Computed values

Q: What does r2SCAN give for ordered Zr0.5Ti0.5Co (Fm-3m)?
A: The bulk modulus is 144 GPa.

Task: estimate the r²SCAN+D4 result for Cd(OH)2 (Pna2_1).
Answer: V/N 9.9 Å³/atom
As measured, Cd(OH)2 (Cm) has a volume of 9.85 Å³/atom (diffraction).

Task: estimate the r2SCAN result for ThCr2Si2-type BaRh2As2.
Answer: V/N 21.4 Å³/atom

Task: estimate the PBE result for ScSI (P3m1).
Answer: theoretical band-gap energy 2.18 eV

Task: estimate the r²SCAN+rVV10 result for KTcO2F (I41/amd).
Answer: V/N 14.5 Å³/atom

Task: estimate the r2SCAN result for MnNi5CuAl (Immm).
Answer: net magnetization 0.66 Bohr magnetons per atom

Task: estimate the HSE06 result for Tl3AsS4 (I-43m).
Answer: theoretical band-gap energy 1.96 eV
As measured, Tl3AsS4 (Pnma) has a band gap of 1.8 eV.

Q: What does r²SCAN+U+rVV10 give for RbMnO2 (Pmn21)?
A: The theoretical band-gap energy is 2.27 eV.